When GeCrTe<sub>3</sub> (R-3) is calculated with PET-OMat-S+D3(BJ) (machine-learned potential), the average volume per atom is 26 Å³ per atom. Experimentally, it has a volume of 27.36 Å³/atom (270 K, diffraction).